Ca6 Li1 N3 Na2 Se3 (space group C2/m), (100) biaxial strain, ε = +1.5% by HSE06 hybrid DFT → computed smallest direct gap 1.795 eV
Bi1 Pt1 Se1 (space group Pmn2₁) by DFT (PBEsol) → DOS within ~0.2 eV of E_F 0.534 states/eV per atom, Voigt–Reuss–Hill shear modulus 29.61 GPa, Hill Young's modulus E_H 81.18 GPa, polycrystalline Poisson's ratio ν (Hill average) 0.371, v_L (polycrystal) 3.543 km/s, transverse wave speed c_T in a polycrystalline solid 1.606 km/s
Cu2 Mn1 S4 Sb1 (space group Fmm2), moments aligned in the same direction by BEEF-vdW → magnetization M 0.51 μB/atom
As1 Au1 Cs2 (space group Cmcm), constrained to the Cs₂AuSb lattice by DFT (PBEsol) → hole conductivity effective mass (directional harmonic mean) 0.973 m0
BaCaCu8P4 (space group C2/m) by r2SCAN meta-GGA → V/N 16.4 Å³ per atom
Fe2Co7 (space group P-31m) by MACE-MPA-0 (machine-learned potential) → wavenumber of the lowest-lying optical phonon at the Brillouin zone centre (negative if imaginary) 90.76 cm^-1
Ru2Ni2Ge3Si (space group Pm) by DFT-LDA (remark: doubtful: it includes the strain energy of another functional's geometry) → formation energy per atom -0.37 eV atom⁻¹
Ge3 Mg4 Se5 Te2 (space group R3m), (0001) biaxial strain, ε = -3% by SCAN0 → computed smallest direct gap 2.247 eV
Cu6Sn (space group R-3m), +2.25% biaxial strain in the (10-10) plane by DFT-LDA → DOS within ~0.2 eV of E_F 0.291 states/eV per atom
Co7 Mn1 (space group Fm3̄m) by DFT (PBEsol) → unit cell dimension a 6.925 Å, ρ 9.351 g/cm^3, mean NN distance 2.448 Å, minimum distance from Mn to its nearest neighbors 2.448 Å, longest Mn–neighbour distance in the first coordination sphere 2.448 Å
Cr1 N1 V2 Zn1 (space group P4/mmm) by DFT (PBEsol) → second-order elastic constant C13 145.6 GPa, second-order elastic constant C33 419.0 GPa, second-order elastic constant C44 80.39 GPa, polycrystalline Poisson's ratio ν (Hill average) 0.367, v_L (polycrystal) 6.854 km/s, transverse wave speed c_T in a polycrystalline solid 3.143 km/s
Al1 Mo3 Nb3 Zr1 (space group R3) by PBEsol+DMFT → largest screened d-shell local moment in the paramagnetic phase 0.101 μB, largest instantaneous d-shell magnetic moment 1.782 μB, mass enhancement m*/m 1.103
La2 Mg4 Pt1 Zn1 (space group Amm2) by DFT (PBEsol) → V/N 23.3 Å³ per atom
MoO3 (space group Cmcm) by HSE06 hybrid DFT → computed bandgap 1.10 eV; vs measured: MoO3 (orthorhombic, Pnma): band gap = 3.03 eV (powder, UV-vis diffuse reflectance)
Ba6NiCu (space group P-31c) by r2SCAN meta-GGA → computed bandgap 0.00 eV
Ge3 Ni1 Pt2 Zr3 (space group P3m1), (112̄0) biaxial strain, ε = +0.5% by DSH+SOC → computed smallest direct gap 1.576 eV
B2 In1 N1 Sb2 (space group P3m1) by HSE06 hybrid DFT → K_0 104 GPa
O6 Pb1 V2 (space group P3̄1m) by rMS-RPBEl → hole conductivity effective mass (directional harmonic mean) 0.609 m0
α-CsPbI₃ (space group Pm3̄m) by DFT-LDA → computed bandgap 0.94 eV
Rb2BaZn2S4 (space group P1) by DFT (PBEsol) (remark: doubtful) → hole conductivity effective mass (directional harmonic mean) 0.767 m0
C1 Ge1 La1 Mo2 Si1 (space group P4mm) by PET-OMat-S (machine-learned potential) → Voigt–Reuss–Hill shear modulus 88.07 GPa, Hill Young's modulus E_H 221.4 GPa, second-order elastic constant C11 328.9 GPa, second-order elastic constant C12 77.42 GPa, second-order elastic constant C13 80.45 GPa, second-order elastic constant C33 244.4 GPa
C2 Cr3 N3 Ta2 (space group P3m1) by MACE-MPA-0 (machine-learned potential) → formation energy per atom -0.37 eV atom⁻¹
Ca1 Cu1 Ru1 Si2 (space group I4̄m2), (001) biaxial strain, ε = -1.5% by r2SCAN meta-GGA → DOS within ~0.2 eV of E_F 0.517 states/eV per atom, average of the two in-plane principal stresses (tension taken as positive) -2.468 GPa
Au1 Cl6 Cu1 K2 (space group I4/mmm), (001) biaxial strain, ε = +0.5% by DFT (PBEsol) → V/N 25.2 Å³ per atom
TaCo4Cu (space group F-43m) by PET-OMat-S (machine-learned potential) → wavenumber of the lowest-lying optical phonon at the Brillouin zone centre (negative if imaginary) 100.6 cm^-1
Co6 Ni1 Ti5 (space group Immm), under 4.5 GPa pressure by DFT (PBEsol) → computed bandgap 0.00 eV
MnGeSb2O8 (space group Cmmm) by DFT (PBEsol) (remark: not the ground state) → magnetization M 0.39 μB/atom
Na2NbVS4 (space group P-6m2) by HSE06 hybrid DFT → conduction-band effective mass 0.47 m0
Hf1 Si8 Ti2 Zr1 (space group Pm), (100) biaxial strain, ε = -0.8% by r2SCAN meta-GGA → computed bandgap 0.00 eV
As1 Ga5 P2 Sb2 (space group I4̄m2), (001) biaxial strain, ε = -1% by r2SCAN meta-GGA → unit cell dimension a 4.038 Å, c lattice constant 29.06 Å, ρ 5.110 g/cm^3, mean NN distance 2.466 Å, minimum distance from Sb to its nearest neighbors 2.585 Å, longest Sb–neighbour distance in the first coordination sphere 2.593 Å
zinc-blende BN, (111) biaxial strain, ε = -2% by DFT-LDA → V/N 5.6 Å³ per atom; vs measured: unstrained BN (F-43m): volume = 5.91 Å³/atom (diffraction)
Lu1 N1 O2 Si1 (space group Imma) by MACE-MPA-0 (machine-learned potential) → V/N 9.5 Å³ per atom